Simulation summary

[DFT (LDA)] InYSc2O6 (Cm): computed energy band gap = 3.2 eV
[DFT-PBE] GaInSb2 (P3m1): a = 4.531 Å, lattice parameter c = 7.479 Å, ρ_calc = 5.345 g cm⁻³, nearest-neighbor distance averaged over all atoms = 2.744 Å, closest interatomic contact involving gallium = 2.703 Å
[PET-OMat-S (machine-learned potential)] Cd2BaP2 (P-3m1): V/N = 26 Å3/atom
[MACE-MPA-0+D3(BJ) (machine-learned potential)] Zr2GeSiO8 (I-4), under uniaxial strain of +2.4% in the [110] direction: V/N = 10 Å3/atom
[PET-MAD-S 1.6 (machine-learned potential)] Bi3Se2S (P-3m1): V/N = 27 Å3/atom
[PBE+D3(BJ)] GaS (R-3m): elastic tensor component C33 = 39.08 GPa, elastic tensor component C44 = 10.49 GPa
[SevenNet-l3i5 (machine-learned potential)] In4P2AsSb (Pmm2): lowest zone-centre optic mode frequency (negative when imaginary) = 47.94 cm⁻¹
[r2SCAN+rVV10] zinc-blende InSb (F-43m), +0.5% uniaxial strain along [111]: strain energy = 0.194 meV per atom, uniaxial stress (tension positive) = 0.355 GPa
[DFT-r2SCAN] GaAuF4 (Cmmm) (remark: doubtful): hole eff. mass (directional harmonic avg.) = 1.843 m_e
[MS2] AgNi (R-3m), uniaxial [0001] strain of +1.5%, laterally clamped (remark: doubtful): DOS within ~0.2 eV of EF = 1.014 states/eV per atom
[HSE06@PBE] NaInCl4 (R-3m): computed energy band gap = 3.0 eV
[WC] W2InCuO8 (P2) (remark: doubtful): conduction-band effective mass = 1.97 m_e
[r2SCAN+D3(BJ)] MoReS4 (R3m): a = 3.224 Å, lattice parameter c = 35.99 Å, ρ_calc = 6.311 g cm⁻³, nearest-neighbor distance averaged over all atoms = 2.394 Å, minimum distance from S to its nearest neighbors = 2.376 Å, distance from S to its farthest first-shell neighbor = 2.412 Å
[HSE06@PBE] In5AlP4As2 (Cm), +3% biaxial strain in the (001) plane: computed energy band gap = 0.7 eV
[DFT-PBE] AlGa2As3 (P3m1), P3m1 ordered phase, 17% dissimilar pairs: ΔEf = -0.4 eV atom⁻¹
[LDA (VWN)] ZnMg3O4 (Pm-3m) (remark: doubtful: it includes the strain energy of another functional's geometry): relative total energy (P4/mmm phase taken as zero) = -2.57 meV per atom
[DFT-PBE] CoY3Si3 (C2/m): V/N = 20 Å3/atom
[DFT (LDA)] VSSe (P3m1), (0001)-plane biaxial strain: +2%: magnetization M = 0.2 Bohr magnetons per atom
[GFN1-xTB (tight binding)] W4SSe7 (P3m1), under uniaxial strain of +2.4% in the [1-100] direction: V/N = 19 Å3/atom
[AM05+U] Zn2CdSe3 (P3m1): V/N = 24 Å3/atom
[DFT-PBE] VPrGe3 (P63/mmc): V/N = 19 Å3/atom
[PBE+D3] fluorite-type CuAl2 (Fm-3m), at 10 GPa: lowest zone-centre optic mode frequency (negative when imaginary) = 309.5 cm⁻¹
[PW91] silver antimony telluride (R-3m) (remark: doubtful: it includes the strain energy of another functional's geometry): ΔEf = -0.1 eV atom⁻¹; vs measured: AgSbTe2 (Fm-3m): formation enthalpy -44.5 kJ/mol, or -0.115 eV/atom (298 K, EMF)
[RPBE] Cd2CaBaSi2 (Pmm2): V/N = 29 Å3/atom
[DFT-PBEsol] CsCl-type InRh: a = 3.190 Å, ρ_calc = 11.13 g cm⁻³, nearest-neighbor distance averaged over all atoms = 2.763 Å; vs measured: a = 3.2 Å (CsCl type (B2))
[HSE06@PBE] strontium yttrium ruthenate (R-3): magnetization M = 0.3 Bohr magnetons per atom
[GFN1-xTB (tight binding)] α-gallium nitride: V/N = 13 Å3/atom; vs measured: volume 11.52 Å³/atom (diffraction)
[DFT-PBEsol] Ge3Sn (C2/m), +1.5% shear strain between [001] and [010]: nearest-neighbor distance averaged over all atoms = 2.507 Å, minimum distance from Ge to its nearest neighbors = 2.440 Å, distance from Ge to its farthest first-shell neighbor = 2.623 Å
[PET-OMat-S (machine-learned potential)] GeSi2 (P3m1): V/N = 21 Å3/atom
[PW91] GaScO3 (R3c), at 5 GPa: computed Eg^dir = 3.980 eV
[PET-OMAD-S (machine-learned potential)] Al2InSb3 (P1), uniaxial [001] strain of +4.5%, laterally clamped: strain energy = 15.57 meV per atom, uniaxial stress (tension positive) = 3.493 GPa
[DFT-PBE] Nb3ZrO8 (Cm): ρ_calc = 4.862 g cm⁻³, nearest-neighbor distance averaged over all atoms = 1.961 Å, a = 12.66 Å, lattice parameter b = 4.024 Å, lattice parameter c = 6.954 Å, β (conventional cell) = 106.2 deg